First-principles data

formula	symmetry	system	method	remark	result	measured
NiFe	-	thin (101)-oriented layer, around 10 Å thick, {111} surface in the parent cubic setting, substitutional Al on the outermost Fe sites	PBE	-	N(E) within ~0.2 eV of E_F 0.640 states/eV per atom; spin polarization near E_F -26.17 %; maximum atom-resolved spin moment 2.678 μB	-
Pd	Fm-3m	(111) face, 11.4 Å thin film	PBEsol	-	N(E) within ~0.2 eV of E_F 2.346 states/eV per atom	-
Pd4Se	P-421c	-	PBE	-	N(E) within ~0.2 eV of E_F 0.465 states/eV per atom	-
fcc Al	-	-	PBE+D3(BJ)	-	N(E) within ~0.2 eV of E_F 0.398 states/eV per atom; Fermi-surface average of v_F 14.26 10⁵ m/s	-
BaCu2As2	I4/mmm	(101) face, 3.9 Å thin film	r2SCAN	-	N(E) within ~0.2 eV of E_F 0.333 states/eV per atom	-
TiTaSi2	P-6m2	(010) face, 8.7 Å thin film	vdW-DF-cx	-	N(E) within ~0.2 eV of E_F 0.681 states/eV per atom	-
NiSi2	-	thin (111)-oriented layer, ~9 Å thick, outermost Si replaced by Cu	PBE	-	N(E) within ~0.2 eV of E_F 0.416 states/eV per atom	-
NbWO4	Cm	-	LDA	-	N(E) within ~0.2 eV of E_F 0.330 states/eV per atom	-
Hf2Mo2CN	Cmmm	-	PBE	-	N(E) within ~0.2 eV of E_F 0.595 states/eV per atom	-
NbW2Mo3	Cmm2	-	PBE	-	N(E) within ~0.2 eV of E_F 0.496 states/eV per atom; isotropic shear modulus μ (Hill approximation) 116.6 GPa; Young's modulus (Voigt–Reuss–Hill average) 304.0 GPa; polycrystalline Poisson's ratio ν (Hill average) 0.304; polycrystalline P-wave velocity 5.697 km s⁻¹; v_t (polycrystal) 3.025 km s⁻¹	-
L11 PtCu	R-3m	(11-20) face, 5.5 Å thin film	PBEsol	doubtful	N(E) within ~0.2 eV of E_F 0.726 states/eV per atom	-
Ru	Fm-3m	(111) surface, 6.6 Å film	PBEsol	-	N(E) within ~0.2 eV of E_F 0.996 states/eV per atom	-
BeGeAs2	R3m	(11-20) surface, 5.7 Å film	PBEsol	-	N(E) within ~0.2 eV of E_F 0.278 states/eV per atom	-
MoPAs	Cmc2_1	-	LDA	-	N(E) within ~0.2 eV of E_F 0.181 states/eV per atom	-
Nb3Au2	-	(001) film, about 8 Å thick, with Zn for the outermost Au	PBE	-	N(E) within ~0.2 eV of E_F 1.003 states/eV per atom	-
hcp Co	P63/mmc	-	PBEsol	-	N(E) within ~0.2 eV of E_F 0.840 states/eV per atom; Fermi-surface average of v_F 3.796 10⁵ m/s; spin polarization near E_F -60.96 %; maximum atom-resolved spin moment 1.561 μB	ordered moment 1.71 μB (powder, for Co)
CoPt2Ni	Pmmm	(110) surface, 6.4 Å film	PW91	-	N(E) within ~0.2 eV of E_F 1.280 states/eV per atom; spin polarization near E_F -68.35 %; maximum atom-resolved spin moment 2.031 μB	-
BaSi	Cmcm	-	BLYP	-	N(E) within ~0.2 eV of E_F 0.292 states/eV per atom	-
PdNiSi2	P21/m	-	LDA	-	N(E) within ~0.2 eV of E_F 0.302 states/eV per atom	-
face-centered cubic Au	-	(111) face, 14.2 Å thin film	PBE+D4	-	N(E) within ~0.2 eV of E_F 0.300 states/eV per atom	-
CoMn	Pm-3m	(110) surface, 9.9 Å film	PBEsol	-	N(E) within ~0.2 eV of E_F 1.164 states/eV per atom; spin polarization near E_F 39.91 %; maximum atom-resolved spin moment 3.218 μB	-
HfPtSi2	Pmn2_1	-	PBE	-	N(E) within ~0.2 eV of E_F 0.290 states/eV per atom	-
Ta2NbC3	Immm	-	PBE	-	N(E) within ~0.2 eV of E_F 0.322 states/eV per atom	-
L12 NiAu3	Pm-3m	(111) face, 6.8 Å thin film	PBE	doubtful	N(E) within ~0.2 eV of E_F 0.722 states/eV per atom	-
Fe2CoNi	P4/mmm	-	BLYP	-	N(E) within ~0.2 eV of E_F 1.105 states/eV per atom; Fermi-surface average of v_F 2.489 10⁵ m/s; spin polarization near E_F -76.69 %; maximum atom-resolved spin moment 2.670 μB	-
In2CuIrSn2	R-3m	(11-20) surface, 4.5 Å film	PBE	doubtful	N(E) within ~0.2 eV of E_F 0.366 states/eV per atom	-
CsCl-type LiAg	Pm-3m	-	LDA (VWN)	-	N(E) within ~0.2 eV of E_F 0.293 states/eV per atom	-
Li2AuGa	F-43m	(110) face, 10.9 Å thin film	r2SCAN+SOC	-	N(E) within ~0.2 eV of E_F 0.334 states/eV per atom	-
CoAg	P-6m2	(11-20) surface, 8.0 Å film	PBE	-	N(E) within ~0.2 eV of E_F 1.029 states/eV per atom; spin polarization near E_F -66.60 %; maximum atom-resolved spin moment 1.810 μB	-
delta′-NbN	P63/mmc	(11-20) surface, 4.5 Å film	r2SCAN+D3(BJ)	-	N(E) within ~0.2 eV of E_F 0.640 states/eV per atom	-
GeCSi6	Cm	(010) surface, 5.5 Å film	r2SCAN	doubtful: the cells may differ in a second way, such as a distortion that only some of them made, so their differences needn't come from the stated change	N(E) within ~0.2 eV of E_F 0.230 states/eV per atom	-
SbTaSe4	Cm	ultrathin sheet, number of layers: 1	LDA	-	N(E) within ~0.2 eV of E_F 0.284 states/eV per atom	-